DFT results

Calculations on CS2 [P4_2/mnm] (2 GPa) with LDA (remark: without LO-TO splitting) yield a highest-frequency Γ mode without LO–TO splitting of 1525 cm⁻¹. In the lab, CS2 (Cmce) at ambient pressure shows a highest zone-centre phonon of 1530 cm⁻¹ (ATR infrared).

With MACE-MPA-0 (machine-learned potential), we obtain for Lu2CuO4 [I4/mmm] (remark: without LO-TO splitting) a highest-frequency Γ mode without LO–TO splitting of 631 cm⁻¹.

Calculations on Sc4AsSb2Bi [P2/m] with PET-MAD-S 1.6 (machine-learned potential) (remark: without LO-TO splitting) yield a highest-frequency Γ mode without LO–TO splitting of 244 cm⁻¹.

Calculations on Ag7Pd2 [I4/mmm] with PET-OMat-S (machine-learned potential) (remark: without LO-TO splitting) yield a highest-frequency Γ mode without LO–TO splitting of 177 cm⁻¹.

With MACE-MPA-0 (machine-learned potential), we obtain for LaCeMn2Al6 [Fm-3m] (remark: without LO-TO splitting) a highest-frequency Γ mode without LO–TO splitting of 435 cm⁻¹.

Calculations on Ti2FeN [P6_3/mmc] with r²SCAN (remark: doubtful; without LO-TO splitting) yield a highest-frequency Γ mode without LO–TO splitting of 558 cm⁻¹.

With GFN1-xTB (tight binding), we obtain for TaPt7 [I4/mmm] (remark: without LO-TO splitting) a highest-frequency Γ mode without LO–TO splitting of 164 cm⁻¹.

With MACE-MPA-0 (machine-learned potential), we obtain for BaCu2Si [R3m] (remark: without LO-TO splitting) a highest-frequency Γ mode without LO–TO splitting of 252 cm⁻¹.

Calculations on C3H5N5 [P2_1/c] (2 GPa) with PET-OMat-S+D3(BJ) (machine-learned potential) (remark: without LO-TO splitting) yield a highest-frequency Γ mode without LO–TO splitting of 3105 cm⁻¹.

Calculations on LaMnSb2 [P4/nmm] with PET-OMat-S (machine-learned potential) (remark: without LO-TO splitting) yield a highest-frequency Γ mode without LO–TO splitting of 182 cm⁻¹.

With PET-OMAD-S (machine-learned potential), we obtain for TaNbC2 [P-6m2] (at 5 GPa) (remark: without LO-TO splitting) a highest-frequency Γ mode without LO–TO splitting of 753 cm⁻¹.

With MACE-MPA-0 (machine-learned potential), we obtain for YMn2B2 [I4/mmm] (remark: without LO-TO splitting) a highest-frequency Γ mode without LO–TO splitting of 451 cm⁻¹.

Calculations on Nb8Ga [I4/mmm] with PET-OMAD-S (machine-learned potential) (remark: without LO-TO splitting) yield a highest-frequency Γ mode without LO–TO splitting of 195 cm⁻¹.

Calculations on BaTiSe3 [Pm-3m] with PBEsol (remark: without LO-TO splitting) yield a highest-frequency Γ mode without LO–TO splitting of 225 cm⁻¹.

With MACE-MPA-0 (machine-learned potential), we obtain for TiMnS8 [P422] (remark: without LO-TO splitting) a highest-frequency Γ mode without LO–TO splitting of 360 cm⁻¹.

With PET-MAD-S 1.6 (machine-learned potential), we obtain for Mg4Au3Sb [I4/mmm] (remark: doubtful: it relaxed to a cell whose proportions differ from the given one's by over 8%; without LO-TO splitting) a highest-frequency Γ mode without LO–TO splitting of 242 cm⁻¹.